| Compound | Symmetry | System | Method | Remark | Result | lab value |
|---|---|---|---|---|---|---|
| elpasolite Cs2LiYCl6 | Fm-3m | - | DFT (LDA) | - | atomic volume 26 Å^3/atom | volume = 28.82 Å³/atom (diffraction) |
| LiNbIrIn | F-43m | - | PET-MAD-S 1.6+D3(BJ) (machine-learned potential) | - | polycrystalline P-wave velocity 4.906 km/s; transverse acoustic velocity vT in polycrystalline form 2.509 km/s; θD from elastic constants 334.8 K | - |
| Ta2WMoC4 | P3m1 | - | DFT (PBEsol) | - | bulk modulus B 344 GPa | - |
| SiGe2P4 | Fd-3m | - | hybrid DFT (HSE06) | - | calculated E_gap 0.0 eV | - |
| In6P4AsSb | P3m1 | - | PET-OMAD-S (machine-learned potential) | - | Voigt–Reuss–Hill shear modulus 25.33 GPa; E_Hill 66.03 GPa; c11 89.01 GPa; c12 41.73 GPa; c13 33.31 GPa; c33 110.0 GPa | - |
| HfAgIn | P63/mmc | - | r2SCAN-L | - | mean density of states in a window of roughly ±0.2 eV centred on EF 0.727 states/eV per atom | - |
| Be4Si3CN8 | C2 | - | mBJ | - | directional harmonic mean hole mass ⟨1/mh*⟩⁻¹ 1.264 m_e | - |
| Zr4Mo4Al3Ga | Amm2 | +2.4% biaxial strain in the (001) plane, other dimensions held | PET-OMat-S (machine-learned potential) | - | lowest q = 0 optical phonon frequency ν_opt (minus sign if imaginary) 63.20 cm^-1 | - |
| MnCo4Al2In | Pmmm | - | AM05 | - | mean density of states in a window of roughly ±0.2 eV centred on EF 0.568 states/eV per atom; spin polarisation in the vicinity of the Fermi level 49.20 %; largest local magnetic moment (spin contribution) 2.728 μ_B | - |
| Pt5AlP | P4/mmm | - | DFT (r2SCAN) | - | resistivity ρ at 300 K 21 micro-ohm cm | - |
| Hf2ZrTiO8 | Cmm2 | +2.4% biaxial strain in the (001) plane | DFT (r2SCAN) | - | cell length a 6.916 angstrom; b-axis lattice constant 6.939 angstrom; lattice parameter c 6.249 angstrom; density 6.912 g/cc; average nearest-neighbor distance 2.036 angstrom; shortest Hf–neighbor distance in the first coordination shell 2.078 angstrom | - |
| Zn2SiO4 | I-42m | - | DFT (r2SCAN) | - | directional harmonic mean hole mass ⟨1/mh*⟩⁻¹ 1.757 m_e | - |
| RbKLiP | P63mc | - | PET-OMat-S (machine-learned potential) | - | Voigt–Reuss–Hill shear modulus 6.70 GPa; E_Hill 16.40 GPa; c11 31.38 GPa; c12 13.66 GPa; c13 3.76 GPa; c33 7.96 GPa | - |
| Ca6ZrSe8 | Fm-3m | -2.25% biaxial strain in the (001) plane, other dimensions held | hybrid DFT (HSE06) | - | calculated min. direct gap 2.455 eV; energy relative to the unstrained structure 10.78 meV/atom; average in-plane normal stress (+ tensile, − compressive) -2.983 GPa | - |
| KRbLaYTe2S2 | P2/m | - | evGW@r2SCAN | - | calculated E_gap 3.4 eV | - |
| zinc-blende CdS | F-43m | +0.5% biaxial strain in the (110) plane | DFT (r2SCAN) | - | atomic volume 26 Å^3/atom | unstrained CdS (F-43m): volume = 24.81 Å³/atom (diffraction) |
| Y2GaSi2 | Immm | - | optB88-vdW | - | E_form -0.7 eV/atom | - |
| Si2C3 | I-4m2 | at 5 GPa | SCAN | - | atomic volume 9 Å^3/atom | - |
| ordered Ba0.75Ca0.25Se | P4/mmm | -3% uniaxial strain along [110] | DFT (r2SCAN) | - | cell length a 4.553 angstrom; lattice parameter c 13.00 angstrom; density 4.735 g/cc; average nearest-neighbor distance 3.126 angstrom; shortest Ba–neighbor distance in the first coordination shell 3.160 angstrom; maximum first-shell Ba–neighbour separation r_max 3.432 angstrom | - |
| Nb6InSn | Pm-3 | -2% uniaxial strain along [001] | PET-MAD-S 1.6 (machine-learned potential) | - | energy relative to the unstrained structure 3.893 meV/atom; stress along the uniaxial loading direction (positive for tension) -3.351 GPa | - |
| PdNiAgIn2 | P3m1 | at 8 GPa | DFT (PBEsol) | - | ρ × λ parallel to the c axis 10.88 10⁻¹⁶ Ω m² | - |
| V8Au | I4/mmm | +2% biaxial strain in the (001) plane, other dimensions held | PET-OMat-S (machine-learned potential) | without LO-TO splitting | highest Γ-point phonon frequency 294 cm^-1 | - |
| BaSr2Sb2 | P-3m1 | - | DFT (PBEsol) | without LO-TO splitting | highest Γ-point phonon frequency 133 cm^-1 | - |
| Rb2KTlCl4 | P2/m | - | r2SCAN+SOC | doubtful | directional harmonic mean hole mass ⟨1/mh*⟩⁻¹ 1.979 m_e | - |